Computed values

Mn2BN (P63/mmc), double counting: fixed, bands: pbesol, kelvin: 600
functional: PBEsol+DMFT at 600 K with a fixed double counting
magnetic-ion contribution to the states at the poorer edge of the DMFT gap (0 if there is no gap or a wide band sets it): 0.00 %

K₃Mg₃Mn₂Zn₇P₉ (P3m1)
functional: r2SCAN
modulus of elasticity in shear: 35 GPa
elastic modulus (E): 86 GPa

AcSbS₃ (P2₁/c)
functional: r²SCAN+rVV10
volume per atom: 25.9 Å³/atom

Ni₃VO₅ (P-1)
functional: r²SCAN+U
remark: the magnetic order is undecided
magnetic moment: 0.22 μB per atom

bismuth orthoniobate (P2₁)
functional: r2SCAN
formation enthalpy: -2.17 eV per atom

Ba4CoFeN4 (P21/m)
functional: r2SCAN
volume per atom: 22.6 Å³/atom

AgMoO(PO₄) (C2/c)
functional: r²SCAN+U
calculated band gap: 0.62 eV

FeCo2B (Pnma), (011) surface
functional: r2SCAN
surface energy: 2.67 J m⁻²

Ta₃SiBi₂ (P4/nmm)
functional: r²SCAN+rVV10
volume per atom: 22.1 Å³/atom

LaCu₃O₆ (Imma)
functional: r2SCAN
density: 5.57 g/cm³
ΔE vs. competing phases: 100 meV atom⁻¹
cohesive energy Ec: 4.62 eV per atom

Al₃SiBC₄ (R3m)
functional: r2SCAN
modulus of elasticity in shear: 73 GPa
elastic modulus (E): 191 GPa

InSe (I4/mmm)
functional: r2SCAN
formation enthalpy: -0.61 eV per atom
experimental value: InSe (R3m): formation enthalpy -118 kJ/mol (powder, 298 K, standard enthalpy from Barin's thermochemical tables)

chalcopyrite MgSnP₂
functional: r²SCAN+rVV10
calculated Eg^dir: 1.78 eV

CuZnO₂ (Pnnm)
functional: r²SCAN+U
volume per atom: 11.4 Å³/atom

YHfSnN₃ (P3m1)
functional: r²SCAN+rVV10
formation enthalpy: -1.26 eV per atom

Ni₂Pd₃ (C2/m)
functional: r2SCAN
modulus of elasticity in shear: 64 GPa
elastic modulus (E): 171 GPa

TlFeO(CO3) (P-62m)
functional: r²SCAN+U
site magnetic moment (max.): 3.78 μ_B
volume magnetization μ0M: 0.00 T
lowest energy among non-FM spin configurations, referenced to FM: -155 meV per magnetic atom

Ta₂Cr₃Pd₇ (P-3m1)
functional: r2SCAN
density: 11.50 g/cm³
ΔE vs. competing phases: 142 meV atom⁻¹
cohesive energy Ec: 4.79 eV per atom
N(EF): 0.43 per eV per atom

FeCrTe₅ (P2₁/c)
functional: r²SCAN+rVV10
volume per atom: 26.3 Å³/atom

CaCu₃CoGe₂TaO₁₂ (P-1)
functional: HSE06
volume per atom: 9.7 Å³/atom

Hf₂TaC₂N (P-3m1)
functional: r2SCAN
modulus of elasticity in shear: 201 GPa
elastic modulus (E): 487 GPa

NbCo₂As₃ (P-6m2)
functional: r²SCAN+rVV10
formation enthalpy: -0.39 eV per atom

B6O (R-3m)
functional: r2SCAN
formation enthalpy: -0.75 eV per atom

BaMoO₃F₂(110) (P-1)
functional: r2SCAN
surface energy: 0.30 J m⁻²

AlRhO₃ (C2/m)
functional: r²SCAN+U
volume per atom: 10.6 Å³/atom

MgCrN₂ (R-3m)
functional: r2SCAN
density: 4.71 g/cm³
ΔE vs. competing phases: 32 meV atom⁻¹
cohesive energy Ec: 4.53 eV per atom

B₅C₃₆N₅ (P3m1)
functional: r2SCAN
compression modulus: 143 GPa

CoMo₂F₁₂ (P-1)
functional: r²SCAN+U+rVV10
volume magnetization μ0M: 0.06 T
lowest energy among non-FM spin configurations, referenced to FM: -4 meV per magnetic atom

BiSnGeO₅ (Pnn2)
functional: r²SCAN+rVV10
volume per atom: 12.8 Å³/atom

LiZn₂AlTe₄ (I-42m)
functional: r²SCAN+rVV10
compression modulus: 42 GPa

Fe2HfSe4 (C2/m)
functional: r²SCAN+rVV10
site magnetic moment (max.): 3.14 μ_B
volume magnetization μ0M: 0.00 T
spin polarization ratio at the Fermi energy (absolute value): 0.00 %
lowest energy among non-FM spin configurations, referenced to FM: -137 meV per magnetic atom

Cu₃BeO₄ (P4₂/mmc)
functional: PBE0
calculated band gap: 3.26 eV